Computed values

Cu2ZnSnSe4 (I-42m) was studied in PET-MAD-S 1.6 (machine-learned potential), where its volume equals 23 Å³/atom. Experiment gives Cu2ZnSnSe4 (I-42m) a volume of 22.93 Å³/atom (diffraction).
Within Stillinger-Weber (force field), Hg2SSe (P3m1) is found to have a volume of 27 Å³/atom.